Calculated properties

zinc silicate-II
functional: PBEsol+SOC
calculated smallest direct gap: 2.827 eV
measured: Zn2SiO4 (willemite, R-3): band gap 5.4 eV

zirconium germanate in #65, (001) biaxial strain, ε = -0.75%
functional: r2SCANh
calculated smallest direct gap: 2.929 eV

chalcopyrite cadmium silicon phosphide, uniaxial strain ∥ [110]: +3.6%
functional: DFT (PBEsol)
calculated smallest direct gap: 0.982 eV
measured: unstrained CdSiP2 (chalcopyrite, I-42d): smallest direct gap 2.75 eV (300 K, electroreflectance)

Ga1 In2 N3 in #164, at 5 gigapascals
functional: hybrid DFT (HSE06)
calculated smallest direct gap: 1.903 eV

Ba1 H1 P1 Sr1 in #186
functional: rev-vdW-DF2
calculated smallest direct gap: 1.876 eV

Bi2Te5 in Fdd2
functional: DFT-LDA
remark: doubtful: the gap is so narrow that the bands may be crossed or inverted
calculated smallest direct gap: 0.487 eV

Bi1 K2 Na1 in #216
functional: PBE0-1/3
calculated smallest direct gap: 1.585 eV

Ag1 Br2 Cl4 Fr2 Y1 in #139
functional: HISS
calculated smallest direct gap: 6.125 eV

Pt1 S6 Sn1 Zr1 in #156
functional: optB88-vdW
calculated smallest direct gap: 1.158 eV

Mg2 S1 Se2 Zn1 in #156
functional: hybrid DFT (HSE06)
calculated smallest direct gap: 3.082 eV

Na2 Pt1 S2 in #36
functional: hybrid DFT (HSE06)
calculated smallest direct gap: 2.815 eV

Li1 Nb1 Pt1 Zn1 in #216
functional: WC
calculated smallest direct gap: 0.774 eV

rock-salt MgSe in Fm-3m, +1.8% shear strain between [110] and [001]
functional: DFT (PBEsol)
calculated smallest direct gap: 2.422 eV
measured: unstrained MgSe (zinc blende, F-43m): band gap 4.05 eV (300 K)

H6 Rb3 Rh1 in #225, uniaxial strain ∥ [110]: -0.8%
functional: WC
calculated smallest direct gap: 3.013 eV

ordered GaP$_{0.875}$As$_{0.125}$ in #160
functional: DFT-LDA
calculated smallest direct gap: 1.285 eV

zinc metavanadate in #5, (100) biaxial strain, ε = +1.5%
functional: hybrid DFT (HSE06)
calculated smallest direct gap: 4.172 eV
measured: unstrained ZnV2O6 (C2/m): smallest direct gap 2.6 eV (powder, diffuse reflectance)

Al2 Se4 Te1 in #87, (001) biaxial strain, ε = +1%
functional: DFT (r2SCAN)
calculated smallest direct gap: 2.079 eV

MgZnO2 in Pmmn
functional: hybrid DFT (HSE06)
calculated smallest direct gap: 4.754 eV
measured: MgZnO2 (alloy, P63mc): band gap 4.5 eV (film)

rhombohedral NaLi₂SbBr₆ in R-3, no. 148, in the unit cell of NaLi₂AsBr₆
functional: hybrid DFT (HSE06)
calculated smallest direct gap: 3.868 eV

Na2YBiTe3Se in Pm
functional: hybrid DFT (HSE06)
calculated smallest direct gap: 2.253 eV

RuO4 in C2/c, at 1.5 GPa
functional: DD-PBE0
calculated smallest direct gap: 5.134 eV

zirconium tetrachloride in #121, at 4 gigapascals
functional: HISS
calculated smallest direct gap: 6.058 eV

Al3 B1 N2 P2 in #8
functional: DFT (PBEsol)
calculated smallest direct gap: 0.363 eV

Ba1 Mg1 Mo1 O6 Sr1 in #216
functional: DD-PBE0
calculated smallest direct gap: 4.033 eV